Calculated properties

Compound & Symmetry & Case & Theory & Remark & Result & measured \\
\hline
cubic Li1 Pt2 & Fd$\bar{3}$m, No. 227 & - & OFR2 & - & E$_{form}$ -0.40 eV per atom & - \\
triclinic Ba1 Rb2 S4 Zn2 & P$\bar{1}$, No. 2 & P$\bar{1}$ chemical order, 25% hetero-pairs & DFT (PBEsol) & doubtful: it relaxed to a cell whose proportions differ from the given one's by over 8% & average volume per atom 28.5 Å³/atom & - \\
triclinic O11 Ta2 Y4 & P$\bar{1}$, No. 2 & - & HSE06 hybrid DFT & - & computed band-gap energy 5.42 eV & - \\
Ta3Sn & Pm-3n & at 8 GPa & r2SCAN meta-GGA & - & average volume per atom 17.9 Å³/atom & Ta3Sn (Pm-3n) at ambient pressure: volume 18.36 Å³/atom (diffraction) \\
Sr5CaO6 & C2/m & -3% biaxial strain in the (010) plane & HSE06 hybrid DFT & - & average volume per atom 16.0 Å³/atom & - \\
orthorhombic Co1 Fe1 Mn1 Ni1 & Pmmm, No. 47 & at 3 GPa & DFT (PBEsol) & - & average volume per atom 10.4 Å³/atom & - \\
monoclinic Au1 H2 Li1 S2 & Pm, No. 6 & at 6 GPa & r2SCAN meta-GGA & - & computed band-gap energy 1.17 eV & - \\
rhombohedral Ag1 I1 Ni2 O6 & R3, No. 146 & - & PBE0 & not the ground state & magnetic moment per atom 0.40 μ_B/atom & - \\